Calculated properties

W2Mo2S3Se5 (No. 8), biaxial ε_∥ = +2%, (100) plane | PBE+D3(BJ) | mean atomic volume: 19.5 Å3/atom
MoSSe (No. 164) | PBE+D3(BJ) | K_0: 56 GPa
GeSiN2O (No. 9), +2% strain applied along the [010] axis | GGA-PBEsol (remark: doubtful) | hole effective mass m_h* harmonically averaged over directions: 4.532 m_e
AgNiAsBr (R3m), at 1.5 GPa | MACE-MPA-0 (machine-learned potential) | mean atomic volume: 20.2 Å3/atom
Li2NbTaO6 (No. 146) | DFT-LDA (remark: doubtful) | hole effective mass m_h* harmonically averaged over directions: 1.691 m_e
OsTeSe (No. 31) | GW (G₀W₀@PBE) | calculated band gap E_g: 0.60 eV
zinc-blende CdS (F-43m), +3% biaxial strain in the (001) plane | CHGNet 0.3.0 (machine-learned potential) | mean atomic volume: 26.5 Å3/atom [experiment: unstrained CdS (F-43m): volume 24.81 Å³/atom (diffraction)]
2H-WSe2 (No. 194), biaxial ε_∥ = -0.5%, (0001) plane | DFT-LDA | mean atomic volume: 19.4 Å3/atom [experiment: unstrained WSe2 (P63/mmc): volume 20.26 Å³/atom (diffraction)]
Pb4SnSe5 (No. 139), applied [100]–[001] shear of +0.75% | GFN1-xTB (tight binding) | total energy per atom referenced to zero strain: 0.074 meV atom⁻¹ | shear stress: 0.116 GPa
Al2Mn (No. 225) | PET-OMat-S (machine-learned potential) | longitudinal wave speed c_L in a polycrystal: 6.406 km/s | transverse acoustic velocity v_T in polycrystalline form: 3.470 km/s | Debye temperature from elastic wave velocities: 446.3 K
Zr2PtCu (No. 123) | PBEsol+SOC | calculated band gap E_g: 0.00 eV
CsScHf2O6 (Amm2) | HSEsol | calculated direct gap E_g,dir: 5.545 eV
rock-salt ScSb (No. 225) | GGA-PBE (remark: without LO-TO splitting) | highest Γ-point phonon frequency: 208 1/cm
B2 MnZn (No. 221) | GGA-PBE (remark: not the ground state) | magnetic moment per atom: 1.46 μB per atom
NaCrSe2 (No. 166), using the NaCrS2 cell parameters | GGA-PBEsol | electron effective mass: 0.56 m_e
MnAl3O6 (No. 146) | GGA-PBE | ΔE_f: -2.62 eV atom⁻¹